Calculated properties

magnesium arsenide (Mg3As2) (C2/m) was studied in PET-MAD-S 1.6 (machine-learned potential), where its V/N equals 21.2 Å3/atom. As measured, Mg3As2 (Pn-3m) has a volume of 22.70 Å³/atom (diffraction).

PtNiGe2 (P21/m) was studied in PET-OMat-S (machine-learned potential), where its V/N equals 15.3 Å3/atom.

Within CHGNet 0.3.0 (machine-learned potential), CuAl2-type chromium diantimonide (I4/mcm) is found to have a V/N of 20.0 Å3/atom. Measurements on CrSb2 (Pnnm) find a volume of 22.59 Å³/atom (diffraction).

Within PET-OMat-S+D3(BJ) (machine-learned potential), MoSeTe (P3m1) is found to have a V/N of 21.9 Å3/atom.

Within PBE, Y4P3N (Pm-3m) is found to have a V/N of 20.9 Å3/atom.

CuInTe2 (C2/m) was studied in PET-OMAD-S (machine-learned potential), where its V/N equals 23.9 Å3/atom. Measurements on CuInTe2 (I-42d) find a volume of 29.33 Å³/atom (diffraction).

Within PBE, Cu2AlGaS4 (I-4) is found to have a V/N of 18.9 Å3/atom.

HfSnGeSiO8 (P-1) was studied in RPBE, where its V/N equals 11.0 Å3/atom.

GeSiS3O (P1) was studied in r2SCAN, where its V/N equals 21.4 Å3/atom.

BiSbTe3 (R-3m) was studied in LDA, where its V/N equals 32.3 Å3/atom.

CoPt2Ni (Cmmm) was studied in EAM (force field), where its V/N equals 12.8 Å3/atom.

Within SevenNet-0 (machine-learned potential), barium diselenide (BaSe2) (C2/c) (remark: doubtful) is found to have a V/N of 34.7 Å3/atom. Measurements on it find a volume of 33.10 Å³/atom (diffraction).

Within PBE, vacancy-ordered double perovskite cesium hexachlorotellurate is found to have a V/N of 34.7 Å3/atom. Experimentally, Cs2TeCl6 (Fm-3m) has a volume of 31.69 Å³/atom (diffraction).

Within PBE, BiAs3Al4O12 (R3m) is found to have a V/N of 11.6 Å3/atom.

barium aluminum tantalate (Ba2AlTaO6) (Fm-3m) was studied in r2SCAN, where its V/N equals 12.7 Å3/atom.

lithium hexafluorostannate (Li2SnF6) (P-31m) was studied in RPBE, where its V/N equals 12.3 Å3/atom.